Simulation summary

In experiments on unstrained Sb2SeTe2 (rhombohedral tetradymite, R-3m), a = 4.178, c = 29.896 Å (300 K, hexagonal setting, powder XRD). PBE+D3(BJ) predicts that tetradymite-type Sb₂SeTe₂ (+2.25% axial strain in the [112̄0] direction) has a cell length a of 4.196 angstrom, a c lattice constant of 29.07 angstrom, a D_calc of 6.407 g/cm³, a nearest-neighbor distance averaged over all atoms of 2.985 angstrom, a shortest Te nearest-neighbour distance of 2.983 angstrom and a distance from Te to its farthest first-shell neighbor of 2.996 angstrom. In the lab, unstrained MnGeO3 (Pbca) shows a volume of 12.20 Å³/atom (diffraction). GGA-PBEsol gives manganese metagermanate ilmenite (-2.4% axial strain in the [0001] direction) a V/N of 10 Å³ per atom. In experiments on HfCl4 (P2/c), the volume is 27.35 Å³/atom (diffraction). DFT-LDA gives HfCl₄ (hafnium(IV) chloride) [P2/c, monoclinic] a V/N of 23 Å³ per atom. GGA-PBEsol predicts that Ca₃In [Fm3̄m, cubic] (under biaxial strain of +1% in the (001) plane) has a V/N of 31 Å³ per atom. rev-vdW-DF2 gives α-GeSe [Pnma] (+0.75% uniaxial strain along [001]) a directionally averaged hole effective mass (harmonic mean) of 0.355 mₑ. PBE+D3(BJ) predicts that ZnAl₂SnO₆ [P3̄m1, trigonal] (under biaxial strain of +2% in the (0001) plane) has a V/N of 11 Å³ per atom. r2SCAN+D3(BJ) gives Mo2Se3Te [Imm2] (-3% biaxial strain in the (010) plane) (remark: doubtful) a conduction-band effective mass of 0.47 mₑ. GGA-PBE gives NiPdAl₂ [P2₁/m, monoclinic] a D_calc of 6.671 g/cm³, a nearest-neighbor distance averaged over all atoms of 2.467 angstrom, a cell length a of 5.187 angstrom, a b-axis lattice constant of 3.992 angstrom, a c lattice constant of 5.525 angstrom and an interaxial angle β in the conventional cell of 107.6 °. GGA-PBE gives C15 NbCo₂ (under biaxial strain of +2% in the (001) plane) a N(E) within ~0.2 eV of EF of 1.700 states/eV per atom, an elastic strain energy of 10.82 meV atom⁻¹ and an average in-plane normal stress (+ tensile, − compressive) of 6.832 GPa. rev-vdW-DF2 gives MoZrSe₄ [P6̄m2, hexagonal] (under biaxial strain of -1% in the (0001) plane) a V/N of 22 Å³ per atom. GGA-PBE predicts that In₂GaAl₃P₂N₄ [P1, triclinic] (under biaxial strain of +2.4% in the (001) plane) has a calculated band gap Eg of 1.1 eV. GGA-PBEsol predicts that YSc6N7 [R-3m] (-1.5% biaxial strain in the (0001) plane) has an out-of-plane strain ε⊥ for the (0001) orientation of 0.704 %. GGA-PBEsol predicts that MnFePtCo [P4mm, tetragonal] has a cell length a of 2.833 angstrom, a c lattice constant of 6.273 angstrom, a D_calc of 12.03 g/cm³, a nearest-neighbor distance averaged over all atoms of 2.488 angstrom, a shortest Pt nearest-neighbour distance of 2.643 angstrom and a distance from Pt to its farthest first-shell neighbor of 3.200 angstrom. MACE-MPA-0+D3(BJ) (machine-learned potential) predicts that Cu₂HgSiSe₄ [I4̄, tetragonal] has a V/N of 22 Å³ per atom. GGA-PBE predicts that Al3P2As [Imm2] has a formation enthalpy of -0.6 eV/atom. rVV10 gives ordered W₀.₂₅Mo₀.₇₅S₂ [P6̄m2, hexagonal] (under biaxial strain of -2.4% in the (0001) plane) an elastic strain energy of 18.24 meV atom⁻¹ and an average in-plane normal stress (+ tensile, − compressive) of -6.809 GPa. LDA (VWN) gives MnPtTe₂ [P3̄m1, trigonal] a calculated band gap Eg of 0.0 eV. rSCAN predicts that ordered Ge₀.₇₅Sn₀.₂₅ [P4̄m2, tetragonal] (under biaxial strain of -1% in the (100) plane) has a N(E) within ~0.2 eV of EF of 0.028 states/eV per atom, an elastic strain energy of 2.214 meV atom⁻¹ and an average in-plane normal stress (+ tensile, − compressive) of -1.393 GPa. GGA-PBE gives GaAl₂Sb₃ [P3m1, trigonal] (+1.2% axial strain in the [0001] direction) a cell length a of 4.396 angstrom, a c lattice constant of 10.89 angstrom, a D_calc of 4.453 g/cm³, a nearest-neighbor distance averaged over all atoms of 2.699 angstrom, a shortest Ga nearest-neighbour distance of 2.699 angstrom and a distance from Ga to its farthest first-shell neighbor of 2.709 angstrom. MACE-MPA-0 (machine-learned potential) predicts that MgSc₂ZrO₆ [P2₁/c, monoclinic] (remark: without LO-TO splitting) has a maximum zone-center phonon frequency (no LO-TO splitting) of 672 1/cm. GGA-PBEsol predicts that wurtzite magnesium monoxide (uniaxially strained by +2.4% along [0001], zero transverse strain) has an elastic strain energy of 2.431 meV atom⁻¹ and a σ_uniaxial (tensile > 0) of 2.844 GPa. PBE+D4 gives CaO2 [I4/mmm] a V/N of 12 Å³ per atom. PET-OMat-S (machine-learned potential) predicts that Cd2Hg2S3Se [P3m1] (+2% biaxial strain in the (10-10) plane, other dimensions held) has an elastic strain energy of 7.172 meV atom⁻¹ and an average in-plane normal stress (+ tensile, − compressive) of 1.992 GPa. CHGNet 0.3.0 (machine-learned potential) gives gamma′-Ni₃Ga (constrained to the Ni₃Si lattice) a bulk modulus B of 257 GPa. GGA-PBE predicts that α-PbO2-type germanium(IV) oxide [Pbcn, orthorhombic] has a directionally averaged hole effective mass (harmonic mean) of 0.616 mₑ. r²SCAN gives NaFeGeO₄ [P2₁3, cubic] a largest atomic spin magnetic moment of 4.060 μ_B. GGA-PBE gives WSiC₂ [R3m, rhombohedral] a N(E) within ~0.2 eV of EF of 0.398 states/eV per atom and an average vF of 3.341 10⁵ m/s. PET-OMAD-S (machine-learned potential) predicts that an atomically thin sheet of Bi₂BrICl₄ (+1.5% in-plane biaxial strain) has an elastic strain energy of 1.171 meV atom⁻¹ and a mean normal membrane stress (tension positive) of 0.225 N/m. PBE+D3(BJ) predicts that 1T-PtSe2 [P-3m1] (remark: without LO-TO splitting) has a maximum zone-center phonon frequency (no LO-TO splitting) of 216 1/cm. LDA (VWN) predicts that GdCo₃B₂ [P6/mmm, hexagonal] (-3% axial strain in the [0001] direction) has a N(E) within ~0.2 eV of EF of 0.566 states/eV per atom, an electron spin polarization in an energy window around EF of -1.12 % and a largest atomic spin magnetic moment of 6.897 μ_B. GGA-PBEsol predicts that an atomically thin sheet of SnPtSe₄ (+2% in-plane biaxial strain) has an ionization energy of 5.6 eV. GGA-PBEsol predicts that Sn2VSiGe4 [Pm] (on the lattice of Sn2PbSiGe4) has a N(E) within ~0.2 eV of EF of 0.467 states/eV per atom, an electron spin polarization in an energy window around EF of 76.10 % and a largest atomic spin magnetic moment of 1.125 μ_B.